First-principles data

formula  space group  system  functional  incompressibility [GPa]  experiment
InY4S2  Cmcm  -  r2SCAN  76  -
NbTlTeO6  Ima2  -  r2SCAN  107  -
HfTiGe4  Amm2  -  r2SCAN  118  -
cubic hafnium oxide  Fm-3m  -  r2SCAN  271  HfO2 (PbCl2 type, Pnma): bulk modulus 340 GPa
Ca3NCl3  I4_132  -  r2SCAN  39  -
Cr2GaC MAX phase  P63/mmc  no spin  r2SCAN  205  Cr2GaC (P63/mmc): bulk modulus 188 GPa (powder, synchrotron XRD in a diamond anvil cell to 50 GPa)
Sn8Al15CuO32  P1  -  r2SCAN  69  -
MoTa2N2  I4/mmm  -  r2SCAN  332  -
trirutile zinc antimonate  -  -  r²SCAN+rVV10  202  -
Rb12O5F2  C2/m  -  r2SCAN  21  -
CuBi8Si7O28  P1  -  r2SCAN  71  -
Cu4Ca3  Cmcm  -  r2SCAN  51  -
ZnAu3Ba3  Cmcm  -  r²SCAN+rVV10  39  -
Y3Cu9Al2  Immm  -  r²SCAN+rVV10  110  -
NbTeSe  P2_1/m  -  r²SCAN+rVV10  44  -
α-NaFeO2-type HfSrN2  -  -  r²SCAN+rVV10  172  -
Bi2O2Se (bismuth oxyselenide)  I4/mmm  -  r²SCAN+D4  90  -
Cu3IrMg2  R-3m  -  PBEsol  132  -
orthorhombic iron tetraboride  -  -  r²SCAN+rVV10  286  bulk modulus 252 GPa (orthorhombic Pnnm, 300 K, single crystal X-ray diffraction in diamond anvil cell)
SnZnCuAgTe4  I-4  -  r²SCAN+rVV10  50  -
PdHfGe  P2_1/m  -  r2SCAN  169  -
Cr5W11  Pm  -  r2SCAN  249  -
W2Ba3O9  R-3m  -  r2SCAN  109  -
IrTiCa2O6  P2_1/c  -  r2SCAN  195  -
Ga3Co2Na  Cmcm  -  r2SCAN  73  -
NaRbO  P4/nmm  -  r2SCAN  40  -
InF3 (indium fluoride)  R-3c  -  r2SCAN  20  -
SnSc4S2  I4_1/amd  -  r²SCAN+rVV10  85  -
Ti4N  C2/m  -  r2SCAN  151  -
Zr3HfN4  R-3m  -  PBEsol  273  -
Li2MnN2  Ibam  -  r2SCAN  91  -
Zr5BaO11  P2_1/c  -  r2SCAN  111  -